Cd$_2$IP$_3$ (space group No. 15)
functional: HSE06
electronic part of the relative permittivity (ε$_{el}$): 8.61
refr. index: 2.93
birefringence: 0.008
sub-gap reflectivity R: 0.242
α$_{el}$: 24.9 Å³ per formula unit

GaCl$_2$ (gallium dichloride) (space group No. 52)
functional: HSE06
electronic part of the relative permittivity (ε$_{el}$): 3.32
refr. index: 1.82
birefringence: 0.074
sub-gap reflectivity R: 0.085
α$_{el}$: 8.21 Å³ per formula unit

Al$_2$O$_5$V (space group No. 63)
functional: HSE06
electronic part of the relative permittivity (ε$_{el}$): 3.91
refr. index: 1.98
birefringence: 0.115
sub-gap reflectivity R: 0.108
α$_{el}$: 9.45 Å³ per formula unit

Ag2RuO2F4 (space group C2/m)
functional: r2SCAN and r2SCAN+rVV10
remark: has imaginary modes
electronic part of the relative permittivity (ε$_{el}$): 5.78
refr. index: 2.40
birefringence: 1.199
sub-gap reflectivity R: 0.170
α$_{el}$: 18.0 Å³ per formula unit
max. polar LO freq.: 854 cm⁻¹

SSe$_4$Sr$_5$ (space group No. 139)
functional: r2SCAN and r2SCAN+rVV10
electronic part of the relative permittivity (ε$_{el}$): 4.64
ε$_0$ − ε$_∞$: 5.70
refr. index: 2.15
birefringence: 0.002
sub-gap reflectivity R: 0.134
α$_{el}$: 38.9 Å³ per formula unit

HgMgTe$_2$ (space group No. 122)
functional: HSE06
electronic part of the relative permittivity (ε$_{el}$): 7.20
refr. index: 2.68
birefringence: 0.022
sub-gap reflectivity R: 0.209
α$_{el}$: 21.9 Å³ per formula unit

SrZnO$_2$ (strontium zinc oxide) (space group No. 33)
functional: HSE06
electronic part of the relative permittivity (ε$_{el}$): 3.33
refr. index: 1.83
birefringence: 0.044
sub-gap reflectivity R: 0.085
α$_{el}$: 6.55 Å³ per formula unit

F$_3$Na$_2$O$_4$SV (space group No. 2)
functional: r2SCAN+U and HSE06
electronic part of the relative permittivity (ε$_{el}$): 2.31
ε$_0$ − ε$_∞$: 3.88
refr. index: 1.52
birefringence: 0.070
sub-gap reflectivity R: 0.042
α$_{el}$: 9.92 Å³ per formula unit

BaGeO$_6$Pt (space group No. 149)
functional: HSE06
electronic part of the relative permittivity (ε$_{el}$): 6.84
refr. index: 2.61
birefringence: 0.896
sub-gap reflectivity R: 0.200
α$_{el}$: 20.8 Å³ per formula unit

monoclinic ferric arsenate
functional: HSE06
electronic part of the relative permittivity (ε$_{el}$): 3.71
refr. index: 1.93
birefringence: 0.041
sub-gap reflectivity R: 0.100
α$_{el}$: 8.53 Å³ per formula unit

CrSO$_4$·5H$_2$O (space group No. 2)
functional: HSE06
electronic part of the relative permittivity (ε$_{el}$): 2.34
refr. index: 1.53
birefringence: 0.026
sub-gap reflectivity R: 0.044
α$_{el}$: 13.3 Å³ per formula unit

CuO$_7$V$_2$Zn (space group No. 5)
functional: r2SCAN and HSE06
electronic part of the relative permittivity (ε$_{el}$): 3.96
ε$_0$ − ε$_∞$: 4.76
refr. index: 1.99
birefringence: 0.127
sub-gap reflectivity R: 0.110
α$_{el}$: 17.2 Å³ per formula unit

Cd2SeS (space group P3m1)
functional: HSE06
electronic part of the relative permittivity (ε$_{el}$): 5.53
refr. index: 2.35
birefringence: 0.014
sub-gap reflectivity R: 0.163
α$_{el}$: 15.3 Å³ per formula unit
measured: Cd2SeS (alloy, P63mc): refractive index 2.35 (film, transmission)

AgPSi (space group No. 160)
functional: r2SCAN
electronic part of the relative permittivity (ε$_{el}$): 11.8
ε$_0$ − ε$_∞$: 0.63
refr. index: 3.44
birefringence: 0.139
sub-gap reflectivity R: 0.302
α$_{el}$: 11.6 Å³ per formula unit

CaMg$_{14}$O$_{16}$Zn (space group No. 123)
functional: r2SCAN
electronic part of the relative permittivity (ε$_{el}$): 3.16
ε$_0$ − ε$_∞$: 8.52
refr. index: 1.78
birefringence: 0.011
sub-gap reflectivity R: 0.078
α$_{el}$: 30.8 Å³ per formula unit

HfMgO$_6$V$_2$ (space group No. 1)
functional: HSE06
electronic part of the relative permittivity (ε$_{el}$): 4.44
refr. index: 2.11
birefringence: 0.067
sub-gap reflectivity R: 0.127
α$_{el}$: 13.7 Å³ per formula unit

scheelite calcium tungstate
functional: HSE06
electronic part of the relative permittivity (ε$_{el}$): 3.45
refr. index: 1.86
birefringence: 0.012
sub-gap reflectivity R: 0.090
α$_{el}$: 8.37 Å³ per formula unit
measured: electronic permittivity 3.65 (scheelite, in the basal plane), refractive index 1.918 (scheelite, at 589 nm), size of the birefringence 0.016 (scheelite, at 589 nm, natural)

BaAlTaO5 (space group C2/c)
functional: HSE06
electronic part of the relative permittivity (ε$_{el}$): 3.60
refr. index: 1.90
birefringence: 0.050
sub-gap reflectivity R: 0.096
α$_{el}$: 12.5 Å³ per formula unit

Cs$_2$F$_6$Nb (space group No. 12)
functional: HSE06
electronic part of the relative permittivity (ε$_{el}$): 2.27
refr. index: 1.51
birefringence: 0.026
sub-gap reflectivity R: 0.041
α$_{el}$: 12.3 Å³ per formula unit

CrUO$_4$ (chromium uranate) (space group No. 60)
functional: r2SCAN+U and HSE06
electronic part of the relative permittivity (ε$_{el}$): 5.13
ε$_0$ − ε$_∞$: 10.7
refr. index: 2.26
birefringence: 0.093
sub-gap reflectivity R: 0.150
α$_{el}$: 10.2 Å³ per formula unit

CoK$_2$Se$_2$ (space group No. 72)
functional: HSE06
electronic part of the relative permittivity (ε$_{el}$): 4.09
refr. index: 2.02
birefringence: 0.260
sub-gap reflectivity R: 0.114
α$_{el}$: 17.1 Å³ per formula unit

Bi$_2$Ge$_2$Se$_5$ (space group No. 164)
functional: r2SCAN and r2SCAN+rVV10
remark: has imaginary modes
electronic part of the relative permittivity (ε$_{el}$): 21.9
refr. index: 4.68
birefringence: 0.996
sub-gap reflectivity R: 0.420
α$_{el}$: 48.6 Å³ per formula unit
max. polar LO freq.: 188 cm⁻¹

AlCdCuS$_3$ (space group No. 8)
functional: r2SCAN
electronic part of the relative permittivity (ε$_{el}$): 6.07
ε$_0$ − ε$_∞$: 2.80
refr. index: 2.46
birefringence: 0.066
sub-gap reflectivity R: 0.178
α$_{el}$: 18.4 Å³ per formula unit

Ca2SnO4 (space group Cmce)
functional: r2SCAN
remark: has imaginary modes
electronic part of the relative permittivity (ε$_{el}$): 3.61
refr. index: 1.90
birefringence: 0.039
sub-gap reflectivity R: 0.096
α$_{el}$: 10.5 Å³ per formula unit
max. polar LO freq.: 745 cm⁻¹